formula	symmetry	case	experiment	theory	remark	result
InGaO3	R32	-	InGaO3 (β-Ga2O3 type, C2/m): band gap = 3.3 eV (approximate)	PBEsol	-	calculated VBM–CBM gap 1.59 eV
tin scandium tantalum oxide (Sn₂ScTaO₆)	Amm2, #38	-	-	PBE	-	formation enthalpy -2.34 eV atom⁻¹
Pt₂Pd intermetallic	P-3m1, #164	-	-	PBE	without LO-TO splitting	top zone-centre optical mode 186 cm^-1
scheelite-type strontium molybdate(VI)	-	uniaxial [001] strain of +3%	unstrained SrMoO4 (I41/a): volume = 14.59 Å³/atom (diffraction)	PBE	-	mean atomic volume 15.4 A^3/atom
AgNaClBr	R3m, #160	(0001) biaxial strain, ε = -0.75%	-	PBEsol	-	mean atomic volume 22.6 A^3/atom
tin antimonide (Sn₃Sb₂)	Pn-3m, #224	(001) biaxial strain, ε = +2%	-	r²SCAN	doubtful: the k-mesh, or the interpolation on it, may be too coarse	mean density of states in a window of roughly ±0.2 eV centred on EF 0.360 states/eV per atom
MnPt₃Ni₂ intermetallic	P2/m, #10	-	-	PET-OMat-S (machine-learned potential)	-	Voigt–Reuss–Hill shear modulus 90.46 GPa; isotropic Young's modulus in the Voigt–Reuss–Hill (VRH) scheme 233.3 GPa; ν_VRH 0.289; longitudinal wave speed cL in a polycrystal 4.407 km s⁻¹; polycrystalline transverse sound velocity 2.400 km s⁻¹; elastic Debye temperature θD 336.0 K
tantalum niobium vanadium nitride (Ta₂Nb₅VN₈)	P3m1, #156	external pressure of 9 GPa	-	r²SCAN	-	mean atomic volume 12.3 A^3/atom
Sn₃CGe₂	I-4m2, #119	-	-	PET-OMat-S (machine-learned potential)	-	bulk modulus 58 GPa
Mn₂SbBi	P-6m2, #187	-	-	PET-OMat-S (machine-learned potential)	-	formation enthalpy 0.09 eV atom⁻¹
51R-carborundum	R3m, #160	-	volume = 10.34 Å³/atom (51-layer polytype, diffraction)	PBEsol	-	mean atomic volume 10.4 A^3/atom
hafnium vanadium selenide (Hf₂VSe₆)	-	two-dimensional crystal, in-plane strain: -2.4%, biaxial	-	MACE-MPA-0 (machine-learned potential)	-	E_strained − E_unstrained 9.876 meV per atom; mean in-plane stress (σxx + σyy)/2 (negative in compression) -1.801 N/m
GaBNP	P-6m2, #187	(0001) biaxial strain, ε = +1%	-	LDA	-	hole effective mass mh* harmonically averaged over directions 0.220 mₑ; E_strained − E_unstrained 5.016 meV per atom; ⟨σ∥⟩ (tension positive) 5.608 GPa
tantalum tungsten molybdenum nitride (Ta₃WMo₄N₄)	P4mm, #99	-	-	r²SCAN	-	mean density of states in a window of roughly ±0.4 eV centred on EF 0.297 states/eV per atom
Fe2Pt3Ni3	P4mm	-2% uniaxial strain along [001]	-	PBE	-	mean density of states in a window of roughly ±0.2 eV centred on EF 0.912 states/eV per atom; spin polarization near the Fermi level -56.74 %; maximum local spin moment 3.027 μB
Sn5SbAs6	Cm	-1% biaxial strain in the (100) plane	-	PBE	-	lattice parameter a 7.348 Å; lattice parameter b 11.93 Å; c-axis lattice parameter 7.791 Å; mass per unit volume 6.221 g/cm3; avg. NN distance rNN 2.708 Å; distance from antimony to the closest atom in its first coordination shell 2.691 Å